Computed values

With rigid-ion Morse (force field), we obtain for the (100) surface of perovskite MgGeO3 (film thickness 10.3 Å) a surface formation energy of 1.87 J m-2.

Experiment gives bulk GeS (Pnma) a smallest direct gap of 1.6 eV (single crystal, room-temperature absorption). Calculations on a two-dimensional (2D) nanosheet of orthorhombic GeS (3 layers thick) with r2SCAN+rVV10 yield a computed E_g (direct) of 1.566 eV.

Calculations on I at the S position in RbLuOS (#160) (1 in every 7 substituted) with PBE (remark: doubtful) yield a lattice parameter c of 22.24 Å and a ΔV/V (per-atom volumes) of 4.210 %.

Calculations on the (11-20) surface of Si2CGe (P3m1) (8.7 Å film) with PBE yield a density of states N(E) averaged over approximately E_F ± 0.2 eV of 0.172 states/eV per atom.

Calculations on a neutral Se vacancy in a sheet of Hf3S4Se2 (27-atom cell) with PBE (remark: doubtful: the k-mesh, or the interpolation on it, may be too coarse) yield a work function Φ of 4.82 eV.

Calculations on Ge at the Ga position in Al2Ga2SiO8 (#12) (1 in every 4 substituted) with PBEsol (remark: doubtful: it includes the strain energy of another functional's geometry) yield a ΔE_sub of 2.76 eV.

Calculations on Al5GaAs4Sb2 (#8) with r2SCAN yield a crystallographic density D_x of 4.161 g cm⁻³, a mean nearest-neighbor separation of 2.490 Å, an a-axis length of 7.148 Å, a lattice parameter b of 12.39 Å, a lattice parameter c of 7.148 Å and a β (conventional cell) of 109.5 degrees.

With r2SCAN, we obtain for Cd substituting for Ga in Au2InGa2 (P63/mmc) (8.33% Cd) a density of states N(E) averaged over approximately E_F ± 0.4 eV of 0.310 states/eV per atom.

When NiAs (Cmc21) is measured, the volume is 14.27 Å³/atom (diffraction). Calculations on NiAs (#36) with PBEsol yield a volume of 13.9 Å3/atom.

With PBEsol, we obtain for a neutral O-site vacancy (next to 3 Zr) in ordered Hf0.5Zr0.5O2 (#12) (supercell of 36 atoms) a computed widest band gap in the vicinity of the Fermi level of 3.024 eV and a computed energy of the lowest unoccupied state relative to the highest occupied state of 0.972 eV.

With PET-OMat-S (machine-learned potential), we obtain for the (11-20) surface of ZnSnN2 (R3m) (6.8 Å film) a surface formation energy of 1.21 J m-2.

With PBEsol, we obtain for the (100) surface of Cd3SeTe2 (#119) (film thickness 6.8 Å) a surface formation energy of 0.31 J m-2.

With LDA, we obtain for the (001) surface of Co2C (#58) (film thickness 5.7 Å) a surface formation energy of 3.44 J m-2.

Experiment gives Bi2O2Se (I4/mmm) an ionisation energy of 5.1 eV (n-type, valence band level). Calculations on the (101) surface of Bi2O2Se (#139) (film thickness 7.5 Å) with PBEsol yield an ionization potential of 4.60 eV.

With LAK, we obtain for ZrTiH4 (C2/m) (remark: doubtful: the average over energy may be far from the value at the Fermi level itself, and can even change the other way) a density of states N(E) averaged over approximately E_F ± 0.4 eV of 0.316 states/eV per atom.

With PBE, we obtain for Ga3AsSb2 (#156) (remark: doubtful: it includes the strain energy of another functional's geometry) a formation enthalpy of -0.19 eV per atom.